DFT results

I₂La₂Te (No. 166) by r2SCAN+D4 => energy of formation -1.7 eV/atom
Cu₂Gd₃Sb₄Zn (No. 122) by r2SCAN => energy of formation -0.7 eV/atom
aluminum antimonide (AlSb) by r2SCAN => energy of formation -0.3 eV/atom; vs observed: formation enthalpy -50.4 kJ/mol (298 K, tabulated standard enthalpy)
ZrTi7O16 (P1) by r2SCANh => energy of formation -3.4 eV/atom
HgZn7Ge8Te8O48 (P312) by PBE0 => energy of formation -1.3 eV/atom
AgAlGeSe₄ (No. 82) by r2SCAN+rVV10 => energy of formation -0.5 eV/atom
N₃₆TcW₁₈Zn₁₇ (No. 8) by r2SCAN => energy of formation -0.4 eV/atom
O₁₄PbTi₃Y₄ (No. 166) by r2SCAN => energy of formation -3.3 eV/atom